SrCaSn (space group Pnma, No. 62) was studied in DFT (r2SCAN), where its mean atomic volume equals 35.0 Å³/atom. Measurements on it find a volume of 35.12 Å³/atom (diffraction). Within r2SCAN+rVV10, B3N3I2 (space group Cm, No. 8) is found to have a mean atomic volume of 17.4 Å³/atom.